DFT results

| formula | symmetry | case | measured | theory | remark | result |
|---|---|---|---|---|---|---|
| Li-Ga compound Li$_{5}$Ga$_{6}$ | Cmmm | - | - | DFT-r2SCAN | - | ΔH$_{f}$ -0.29 eV/atom |
| InGeTe$_{3}$ | R$\bar{3}$ | temperature: 600, bands: hse06, carriers: electrons, doping: 19 | - | AMSET without the carriers' screening of phonons (r2SCAN's bands fitted to HSE06's, with spin-orbit coupling) | - | intrinsic electron–polar-phonon scattering rate at 600 K 75.7 per ps; AMSET-predicted Seebeck coefficient α at 600 K for 10¹⁹ cm⁻³ electron doping -363 μV/K |
| indium selenide In$_{5}$Se$_{8}$ | P$\bar{4}$2m | - | - | r2SCAN+rVV10 | - | shear modulus G 12 GPa; modulus of elasticity 31 GPa |
| dysprosium platinum oxide Dy$_{2}$Pt$_{2}$O$_{7}$ | Fd$\bar{3}$m | - | - | DFT-r2SCAN | - | lattice contribution to the thermal conductivity along a at 300 K (Boltzmann transport, r2SCAN functional) 17.06 W m⁻¹ K⁻¹; b-axis lattice thermal conductivity at 300 K from the Boltzmann transport equation with r2SCAN 17.06 W m⁻¹ K⁻¹; lattice thermal conductivity along the c axis at 300 K (BTE, r2SCAN) 17.06 W m⁻¹ K⁻¹; phonon mean free path at 50% cumulative lattice thermal conductivity at 300 K (BTE, r2SCAN) 201.8 nm; mean κ$_{lat}$ at 300 K with no phonon–isotope scattering (r2SCAN phonon BTE) 17.14 W m⁻¹ K⁻¹; r2SCAN BTE 4ph share of heat-carrying phonon scattering at T = 300 K 4.8 % |
| NaNb3O8 | P21/c | - | - | DFT-HSE06 | without LO-TO splitting | highest-frequency Γ mode without LO–TO splitting 934 cm⁻¹ |
| Cu-Ag-Zn compound CuAgZn$_{2}$ | Fm$\bar{3}$m | (1 0 0) surface plane | - | DFT-r2SCAN | - | vacuum work function 4.30 eV |
| manganese nickel arsenide MnNi$_{2}$As | Fm$\bar{3}$m | - | - | DFT-r2SCAN | - | magnetization M 1.10 μB per atom |
| barium calcium oxide BaCa$_{2}$O$_{3}$ | P$\bar{3}$m1 | (10$\bar{1}$1) surface plane | - | DFT-r2SCAN | - | E$_{surf}$ 0.64 J m-2 |
| zinc beryllium oxide Zn$_{2}$BeO$_{3}$ | Imm2 | - | - | perturbation theory (r2SCAN) | - | electronic relative permittivity ε$_{el}$ provided to AMSET 3.8 |
| Tb3MgCd2 | Cmmm | - | - | DFT-r2SCAN | - | shear modulus G 27 GPa; modulus of elasticity 69 GPa |
| Ba-Ir-Ga compound BaIr$_{2}$Ga$_{2}$ | P4/nmm | spin-orbit: if heavy | - | Eliashberg theory (on r2SCAN's linear response, with PBEsol's spin-orbit correction) | - | superconducting critical temperature T$_{c}$ (isotropic Migdal–Eliashberg, r2SCAN, with any spin–orbit coupling correction) 0.0 K; anisotropic Eliashberg T$_{c}$ (r2SCAN, with any spin-orbit correction) 0.0 K; electron-phonon coupling strength 0.354; Allen–Dynes logarithmic average frequency 10.0 meV; r2SCAN electronic specific heat coefficient γ, including any spin-orbit correction 6.24 mJ/(mol K²); λ × mean-squared phonon energy from r2SCAN (SOC correction included, if any) 61 meV² |
| Na$_{2}$TiTeO$_{6}$ | R3 | - | - | r2SCANh | - | ΔH$_{f}$ -2.13 eV/atom |
| Na-Au-In compound NaAu$_{4}$In$_{2}$ | I4/mcm | (3 1 0) surface plane | - | DFT-r2SCAN | - | E$_{surf}$ 0.59 J m-2 |
| Ce3VO6 | P21/c | - | - | r2SCAN+U | - | ΔH$_{f}$ -3.39 eV/atom |
| ZnMn2O4 | I41/amd | - | volume 10.80 Å³/atom (diffraction) | DFT-HSE06 | - | atomic volume 10.8 Å³/atom |
| holmium nickel germanide Ho$_{2}$Ni$_{12}$Ge$_{7}$ | P$\bar{6}$ | - | - | DFT-r2SCAN | 4f levels left out | computed band gap E$_{g}$ 0.00 eV |
| PtSi$_{3}$P$_{2}$ | P1 | - | - | DFT-r2SCAN | - | phonon thermal conductivity κ$_{ph}$ in the direction where it is highest, from the Boltzmann equation with r2SCAN at 300 K 30.14 W m⁻¹ K⁻¹ |
| skutterudite Sn$_{3}$Ir$_{2}$Te$_{3}$ | - | - | - | DFT-HSE06 | - | computed E$_{g}$ (direct) 1.09 eV |
| titanium nickel phosphide Ti$_{4}$Ni$_{2}$P$_{3}$ | Amm2 | - | - | DFT-r2SCAN | - | crystal density 5.67 g cm⁻³; E$_{compound}$ − E$_{competing}$ phases 15 meV atom⁻¹; cohesive energy per atom 5.36 eV/atom; Fermi-level density of states 0.55 per eV per atom |
| CsSbO$_{3}$ | Ima2 | nonmagnetic calculation | - | r2SCAN+rVV10 | - | atomic volume 15.7 Å³/atom |
| Ge$_{4}$Te$_{3}$Se(11$\bar{2}$0) | R3m | - | - | r2SCAN+rVV10 | - | E$_{surf}$ 0.44 J m-2 |
| Mg$_{2}$TeO$_{5}$(1 0 $\bar{1}$) | C2/c | - | - | DFT-r2SCAN | - | E$_{surf}$ 1.16 J m-2 |
| Ti3GaC | Cmcm | - | - | DFT-r2SCAN | - | ΔH$_{f}$ -0.76 eV/atom |
| Si$_{3}$As$_{4}$ | P$\bar{4}$3m | - | - | DFT-r2SCAN | - | crystal density 4.22 g cm⁻³; E$_{compound}$ − E$_{competing}$ phases 68 meV atom⁻¹; cohesive energy per atom 3.69 eV/atom |
| cesium erbium zinc telluride CsErZnTe$_{3}$ | Cmcm | - | band gap 2.12 eV (approximate value) | DFT-HSE06 | 4f levels left out | computed band gap E$_{g}$ 2.14 eV |
| AgIn2SbTe2 | I-4m2 | - | - | QSGW | - | computed band gap E$_{g}$ 0.70 eV |
| ScNi2Ge | P63/mmc | - | - | anisotropic Eliashberg theory in r2SCAN | - | superconducting transition temperature from anisotropic Eliashberg theory with the r2SCAN functional 0.0 K |
| strontium aluminum germanide SrAl$_{2}$Ge$_{2}$ | P$\bar{3}$m1 | - | - | DFT-r2SCAN | - | crystal density 4.12 g cm⁻³; E$_{compound}$ − E$_{competing}$ phases -121 meV atom⁻¹; cohesive energy per atom 3.84 eV/atom; Fermi-level density of states 0.05 per eV per atom |
| chalcopyrite lithium gallium selenide | - | element: Se | - | a learned potential, harmonic, on a structure that the potential relaxed and DFT didn't | - | lowest zone-center optical phonon frequency (MLIP, imaginary shown as negative) 76 cm⁻¹; ω$_{max}$(Γ) (MLIP, no LO-TO splitting) 362 cm⁻¹; lowest phonon frequency at cell-doubling wavevectors from a machine-learning potential (negative if imaginary) 44 cm⁻¹; wavenumber of the largest imaginary mode from a machine-learned force field (written as negative, 0 if absent) 0 cm⁻¹; highest phonon frequency from a machine-learned interatomic potential 397 cm⁻¹; mean phonon frequency ⟨ω⟩ (MLIP) 206 cm⁻¹ |
| calcium indium oxide Ca$_{2}$In$_{2}$O$_{5}$ | Pnma | - | - | a fit to the RPA's screening (on r2SCAN's bands) | - | range-separation parameter of the model dielectric function 1.36 Å⁻¹ |
| Ba-Pd-Cd compound BaPdCd$_{2}$ | Cmcm | (0 4 1) surface plane | - | DFT-r2SCAN | - | E$_{surf}$ 0.69 J m-2 |
| Bi3In5Se12 | Ia-3d | - | - | HSE06+D3 | - | atomic volume 26.9 Å³/atom |